Computed values

| Crystal | Space group | System | Functional | Remark | Electron affinity [eV] | experiment |
|---|---|---|---|---|---|---|
| monoclinic PtS₂Cl₂ | C2/m, #12 | free-standing 2D crystal, 4 monolayers | r2SCAN+D3(BJ) | - | 6.19 | - |
| HgCd₂Te₃ | - | slab model of the (100) surface, ~14 Å slab cut parallel to the {11-20} planes of the hexagonal parent structure | hybrid DFT (HSE06) | - | 3.81 | - |
| GaAl3P3As | - | (11-20) film, about 10 Å thick (on the ordered crystal's own axes) | hybrid DFT (HSE06) | - | 3.73 | - |
| GeBiTe3 | P-31m | sheet, 1 layer | r2SCAN+D3(BJ)-ATM | - | 4.10 | - |
| monoclinic BiScS₃ | P2₁/m, #11 | (100) surface, 6.1 Å thin film | BEEF-vdW | - | 4.55 | - |
| MoTe2 | P-6m2 | sheet, 1 layer | r2SCAN+rVV10 | - | 3.90 | MoTe2 (P63/mmc): electron affinity 4.14 eV (film, 5.6 nm, UPS valence edge combined with the Tauc gap) |
| monoclinic YLuO₄ | Cm, #8 | (010) surface, 9.1 Å thin film | TM | doubtful: the run may have ended in a false, metastable or unconverged electronic or spin state | 2.38 | - |
| tetragonal IrLi₄O₄ | I4/m, #87 | (101) surface, 9.8 Å thin film | DFT-PBEsol | not the ground state | 3.64 | - |
| trigonal ordered Cd₀.₅Hg₀.₅Te | P3m1, #156 | (11-20) surface, 4.6 Å thin film | r2SCAN+rVV10 | - | 3.37 | - |
| Ba2GaSnAs | P21/m | (010) surface, 9.2 Å film | DFT (r2SCAN) | - | 3.04 | - |
| Sr2CoCuP2 | P-6m2 | (11-20) surface, 7.8 Å film | HSE12s | - | 2.27 | - |
| 6H-PbI₂ | P3m1, #156 | free-standing 2D crystal, 2 monolayers | PBE0@PBE | - | 3.33 | - |
| rhombohedral PtSnTiS₆ | R3, #146 | free-standing 2D crystal, thickness 1 layer | HSE06+D3 | doubtful | 5.26 | - |
| monoclinic Pt₂Sn₃S₁₀ | C2/m, #12 | free-standing 2D crystal, thickness 1 layer | r2SCAN+rVV10 | - | 4.69 | - |
| orthorhombic KCN | Pmmn, #59 | (001) surface, 21.1 Å thin film | DFT (LDA) | - | 2.31 | - |
| orthorhombic CdCa₂Sb₂ | Cmc2₁, #36 | (010) surface, 8.6 Å thin film | DFT (r2SCAN) | - | 2.59 | - |